Q: What does r²SCAN give for alpha-SSn [Pnma, #62] ((100) in-plane biaxial strain of -1.2%)?
A: The calculated lowest direct band-gap energy E_dir is 1.262 eV.
As measured, unstrained SSn (orthorhombic, Pnma) has a smallest direct gap of 1.3 eV (approximate).

Q: What does vdW-DF2 give for ZrPI [P3m1] (remark: doubtful)?
A: The harmonic average of the effective mass of holes over crystal directions is 1.238 m0.

Q: What does PBE+D3(BJ) give for TiSnSe4 [P3m1] (at 1.5 GPa)?
A: The a-axis lattice constant is 3.652 Å, the c lattice constant is 11.68 Å, the mass density is 5.941 g cm⁻³ and the mean nearest-neighbour distance is 2.623 Å.

Task: estimate the r²SCAN result for AgAuSn8 [C222].
Answer: formation enthalpy 0.09 eV atom⁻¹

Q: What does PET-OMAD-S (machine-learned potential) give for thiospinel CuIr2S4 [Fd-3m] (-4.5% biaxial strain in the (001) plane)?
A: The volume is 15.9 Å^3/atom.
When unstrained CuIr2S4 (Fd-3m) is measured, the volume is 17.05 Å³/atom (295 K, diffraction).

Task: estimate the DFT-LDA result for ordered Sn0.125Ge0.875Se [Cm, #8] (+2.4% biaxial strain parallel to (001), zero out-of-plane strain).
Answer: calculated lowest direct band-gap energy E_dir 0.789 eV

Q: What does GGA-PBEsol give for Sn5Si3 [P-43m]?
A: The bulk modulus B0 is 55 GPa.

Q: What does PET-OMAD-S (machine-learned potential) give for Al2CuIr [Cmme, #67] ((010) in-plane biaxial strain of -1.2%)?
A: The total energy per atom referenced to zero strain is 4.431 meV/atom and the mean in-plane stress (negative in compression) is -4.635 GPa.

Q: What does SevenNet-l3i5 (machine-learned potential) give for Hf2N2O [I4/mmm, #139]?
A: The formation enthalpy is -2.27 eV atom⁻¹.

Task: estimate the rev-vdW-DF2 result for Sn2Pt2S7Se [P3m1].
Answer: calculated band-gap energy 0.50 eV

Task: estimate the GGA-PBEsol result for Al2BaO6Sn [R32, #155].
Answer: volume 11.1 Å^3/atom

Task: estimate the GGA-PBEsol result for B20 RuSi ((001) in-plane biaxial strain of -2.25%).
Answer: volume 12.7 Å^3/atom

Q: What does r²SCAN give for MnNiPt [P3m1, #156] (remark: not the ground state; doubtful: it includes the strain energy of another functional's geometry)?
A: The formation enthalpy is -0.22 eV atom⁻¹.

Task: estimate the r²SCAN result for InN3Sc2 [I4/mmm, #139] (+1.5% [110] uniaxial strain).
Answer: a-axis lattice constant 3.241 Å, c lattice constant 13.70 Å, mass density 5.697 g cm⁻³, mean nearest-neighbour distance 2.230 Å, min. Sc–1NN distance 2.209 Å and maximum first-shell Sc–neighbour separation r_max 2.313 Å

Task: estimate the PBE+D3(BJ) result for NbSe4Y [P-6m2, #187] (keeping the ScNbSe4 lattice) (remark: without LO-TO splitting).
Answer: highest-frequency Γ mode without LO–TO splitting 282 cm-1

Task: estimate the DFT-LDA result for ordered MoS0.5SeTe0.5 [P3m1, #156] (-1.5% [0001] uniaxial strain).
Answer: calculated band-gap energy 0.34 eV

Task: estimate the GGA-PBEsol result for Al2GaP3 [Cc, #9].
Answer: volume 20.4 Å^3/atom

Task: estimate the MACE-MPA-0+D3(BJ) (machine-learned potential) result for ordered GaTe0.5Se0.5 [P3m1, #156] (+1.6% biaxial strain parallel to (0001), zero out-of-plane strain) (remark: without LO-TO splitting).
Answer: highest-frequency Γ mode without LO–TO splitting 262 cm-1

Q: What does PET-OMat-S (machine-learned potential) give for CrN6NbRu4 [P-3m1, #164]?
A: The formation enthalpy is 0.20 eV atom⁻¹.

Q: What does r²SCAN give for NiO [Fm-3m] (remark: doubtful)?
A: The near-Fermi-level density of states (DOS, window half-width ≈ 0.2 eV) is 0.880 states/eV per atom and the average band velocity magnitude at EF is 4.254 10⁵ m/s.

Q: What does MACE-MPA-0 (machine-learned potential) give for In4PbSi [R3m, #160]?
A: The formation enthalpy is 0.18 eV atom⁻¹.

Task: estimate the GGA-PBE result for a free-standing 2D crystal of CrO6W (isotropic in-plane strain of +3%) (remark: doubtful).
Answer: ionization potential (IP) 9.05 eV

Task: estimate the rev-vdW-DF2 result for B2InN3 [P63/mmc, #194].
Answer: near-Fermi-level density of states (DOS, window half-width ≈ 0.4 eV) 0.403 states/eV per atom

Q: What does r²SCAN give for Ni [Im-3m, #229]?
A: The net spin moment is 0.67 μB/atom.
As measured, Ni (bcc, Im-3m) has a saturation moment per atom of 0.52 μB (film under 3.5 nm thick on GaAs(001)).

Task: estimate the GGA-PBEsol result for W4GeSi7 [Amm2] (at 8 GPa).
Answer: calculated band-gap energy 0.00 eV

Task: estimate the r²SCAN result for NiVFeO4 [Cc].
Answer: net spin moment 0.00 μB/atom
Measurements on NiVFeO4 (spinel, Fd-3m) find a saturation moment per atom of 0.1 μB (0 K).

Task: estimate the DFT-LDA result for L10 PdPt [P4/mmm, #123].
Answer: near-Fermi-level density of states (DOS, window half-width ≈ 0.2 eV) 1.913 states/eV per atom and average band velocity magnitude at EF 3.247 10⁵ m/s

Task: estimate the PET-MAD-S 1.6 (machine-learned potential) result for Nb2O2F3 [C2/c] (+3% biaxial strain in the (001) plane).
Answer: total energy per atom referenced to zero strain 10.09 meV/atom and mean in-plane stress (negative in compression) 4.333 GPa

Q: What does rigid-ion Morse (force field) give for cubic perovskite BaO3Ti (under 4 GPa pressure, Pm-3m starting geometry)?
A: The Hill shear modulus is 95.12 GPa, the VRH Young's modulus is 242.9 GPa, the c11 is 255.5 GPa, the c12 is 144.4 GPa and the c44 is 136.4 GPa.
Experimentally, BaO3Ti (cubic, Pm-3m) at ambient pressure has a Young's modulus of 120 GPa (ceramic, above Tc), a C11 of 214 GPa, a C12 of 140 GPa and a C44 of 119 GPa. Experimentally, BaO3Ti (tetragonal, P4mm) at ambient pressure has a shear modulus of 67 GPa (polycrystal, 293 K).

Q: What does SevenNet-l3i5 (machine-learned potential) give for HfNNbO3 [P21, #4] ((001) in-plane biaxial strain of -0.5%)?
A: The total energy per atom referenced to zero strain is 0.659 meV/atom and the mean in-plane stress (negative in compression) is -1.851 GPa.

Task: estimate the r²SCAN result for InGaN2 [R3m].
Answer: volume 13.5 Å^3/atom

Task: estimate the MACE-MPA-0+D3(BJ) (machine-learned potential) result for ordered PbZr0.5Hf0.5O3 [Pm, #6].
Answer: volume 14.7 Å^3/atom